Calculated properties

r2SCAN+rVV10 predicts that the (010) surface of RuC₄O₄ (space group Ibam, No. 72) has a VBM depth below vacuum of 5.7 eV.
In the lab, GaS (P63/mmc) shows an ionisation energy of 6.5 eV (ultraviolet photoemission in ultrahigh vacuum). r2SCAN+rVV10 gives the (0001) surface of GaS (space group R-3m) a VBM depth below vacuum of 6.1 eV.
r2SCAN+rVV10 predicts that the (001) surface of K₃Mg₂F₇ (potassium magnesium fluoride) (space group I4/mmm, No. 139) has a VBM depth below vacuum of 6.8 eV.
r2SCAN meta-GGA predicts that the (10-10) surface of Ba3ZnSb2O9 (space group P63/mmc) has a VBM depth below vacuum of 4.8 eV.
r2SCAN meta-GGA gives the (010) surface of Ba5In4Te4S7 (space group Imm2) a VBM depth below vacuum of 5.8 eV.
r2SCAN+rVV10 predicts that the (100) surface of pyrite-type CdSe2 (space group Pa-3) has a VBM depth below vacuum of 5.2 eV.
r2SCAN+rVV10 gives the (110) surface of chalcopyrite CdSnAs2 (space group I-42d) a VBM depth below vacuum of 5.2 eV.
r2SCAN+rVV10 predicts that the (001) surface of MnOCl (space group P2₁/m, No. 11) has a VBM depth below vacuum of 7.2 eV.